Computed values

HSE06 gives ordered Sc0.8Al0.1In0.1N in P2/m, No. 10 ((001) biaxial strain, ε = +1.5%) (remark: doubtful: the step to a band edge, which was taken from another method's bands, may not hold here) a calculated band gap of 1.3 eV.
SCAN predicts that a 2D slab of stannic selenide has an ionization energy of 6.3 eV.
RPBE gives FeAuBaAs2 in F222, No. 22 a magnetic moment of 0.0 μB per atom.
PBE predicts that Sn4Si3C in Pm, No. 6 has a density of 5.269 g/cm³, a mean distance to the nearest neighbour of 2.310 Å, a lattice constant a of 6.681 Å, a lattice constant b of 3.196 Å, a lattice constant c of 8.644 Å and a β of the conventional cell of 102.8 °.
PBE+U predicts that BiMn2Li2O6 in C2/m, No. 12 has a magnetic moment of 0.6 μB per atom.
PBE+D3(BJ) gives TaMo3S5Se3 in Pm (-1.5% uniaxial strain along [001]) a longest distance from S to its first shell of neighbours of 2.437 Å and a mean transverse strain of 0.079 %.
PBE predicts that TaBiCa2O6 in P4/mmm, No. 123 has a lowest optical phonon at the zone centre (negative if imaginary) of -252.1 cm⁻¹.
PBE predicts that Er3NiGaS7 in P63 has a volume of 20 Å³ per atom.
GFN1-xTB (tight binding) predicts that magnesium gallium oxide in R3m, No. 160 has an energy relative to the Fd-3m structure of -55.12 meV/atom.
PBEsol gives Mo2NbCN2 in P-6m2, No. 187 ((11-20) biaxial strain, ε = +0.5%) a volume of 10 Å³ per atom.
PBE+D3(BJ) predicts that V2Hf3Se8Te2 in P3m1, No. 156 (uniaxial [1-100] strain of +0.75%) has a mean transverse strain of -0.178 %.
PBEsol predicts that ordered Sc2Se1.5Te1.5 in Pm, No. 6 has a density of states within about 0.4 eV of the Fermi level of 0.126 states/eV per atom.
revTPSS predicts that CuInF4 in R-3m has a magnetic moment of 0.0 μB per atom.
r2SCAN predicts that ordered Ga0.5Al0.5N in P3m1, No. 156 has a formation energy of -1.1 eV per atom.
r2SCAN gives CrMnB4 in Pmmm (remark: not the ground state) a magnetic moment of 0.3 μB per atom.
PBE predicts that tetragonal zirconium oxide sulfide (remark: without LO-TO splitting) has a highest zone-center phonon of 550 cm⁻¹.
LDA predicts that AgLi2Sb in Cmcm, No. 63 ((001) biaxial strain, ε = +0.8%) has a volume of 19 Å³ per atom. Experimentally, unstrained AgLi2Sb (F-43m) has a volume of 17.83 Å³/atom (diffraction).
rSCAN gives cubic strontium cobaltate ((001) biaxial strain, ε = -2%) a volume of 11 Å³ per atom. As measured, unstrained SrCoO3 (Pm-3m) has a volume of 11.23 Å³/atom (diffraction).
PBE gives TiSiC2 in P3m1, No. 156 (-3% strain along [0001], no Poisson relaxation) a static dielectric constant of 19.
PET-MAD-S 1.6 (machine-learned potential) gives AlTi3Si in Pm-3m, No. 221 a shear modulus (Hill average) of 41.70 GPa, a Young's modulus (Hill average) of 110.9 GPa, an elastic constant C11 of 281.3 GPa, an elastic constant C12 of 21.72 GPa, an elastic constant C44 of 14.64 GPa and a Poisson's ratio (Hill average) of 0.329.
GW (G0W0@PBE) gives orthorhombic CaCl2 in Pnnm a calculated band gap of 8.7 eV. As measured, it has a band gap of 10.5 eV (single crystal, XPS and quantum yield).
PBEsol gives LiAlH4 in I41/a (+1% uniaxial strain along [001]) (remark: doubtful) a hole mass (harmonic mean over directions) of 7.269 m_e.
rSCAN gives PtRuHfSi2 in I-4m2, No. 119 (remark: doubtful: it includes the strain energy of another functional's geometry) a formation energy of -0.8 eV per atom.
PBEsol gives ordered BaZr0.5Ti0.5O3 in P4/mmm, No. 123 ((001) biaxial strain, ε = +3%) a volume of 14 Å³ per atom.